Simulation summary

BEEF-vdW run on KCl2 (space group C2/m) finished: volume = 34.2 Å³ per atom
SCAN run on MgCN2 (space group P63/mmc) finished: calculated band gap = 4.21 eV
SevenNet-0 (machine-learned potential) run on intermetallic HfZr2Ir6Pt3 (space group C2/m) finished: energy of formation = -0.81 eV per atom
r²SCAN run on scandium silver silicide (ScAg2Si2) (space group I4/mmm) finished: energy of formation = -0.26 eV per atom
HSE06+D3(BJ) run on gallium telluride (space group R-3m) finished: calculated band gap = 0.51 eV [observed: GaTe (C2/m): band gap = 1.69 eV]
r2SCAN+SOC run on NaZnSeH (space group R-3m) finished: calculated band gap = 2.71 eV
vdW-DF3-opt2 run on Ca4SiGeO8 (space group F222) finished: volume = 13.5 Å³ per atom
GGA-PBEsol run on GaIn4As3P2 (space group R3m) finished: elastic constant C44 = 26.64 GPa, Poisson's ratio (Hill average) = 0.291, Vickers hardness (empirical estimate) = 4.478 GPa, longitudinal speed of sound in a polycrystal = 4.393 km/s, transverse speed of sound in a polycrystal = 2.385 km/s, elastic Debye temperature = 267.5 K
HISS run on N (space group C2/c), at 6 GPa finished: calculated smallest direct gap = 10.07 eV [observed: N2 (Pa-3): optical gap = 8.5 eV (film, 6 K, VUV absorption)]
HSE run on intermetallic ScPdAuZn (space group F-43m) finished: volume = 16.8 Å³ per atom
rSCAN run on platinum cobalt oxide (PtCoO2) (space group R-3m), at 5 GPa finished: calculated band gap = 0.00 eV [observed: PtCoO2 (delafossite 3R, R-3m) at ambient pressure: band gap = 0 eV (metallic, no gap)]
PET-OMat-S (machine-learned potential) run on D03 triiron aluminide, biaxially strained by +3.6% in the (111) plane, cell otherwise fixed finished: lowest optical phonon at the zone centre (negative if imaginary) = 165.3 cm⁻¹
r²SCAN run on intermetallic MgTaRu2 (space group Fm-3m) finished: bulk modulus = 215 GPa
MACE-MPA-0 (machine-learned potential) run on HgAsP (space group R3m) (remark: doubtful: it relaxed to a cell whose proportions differ from the given one's by over 8%) finished: lowest optical phonon at the zone centre (negative if imaginary) = 20.77 cm⁻¹
r²SCAN run on AgSbO2 (space group Pnma) (remark: without LO-TO splitting) finished: top optical phonon = 580 cm⁻¹
r²SCAN run on lanthanum tin oxide (La3SnO) (space group Pm-3m) finished: volume = 25.8 Å³ per atom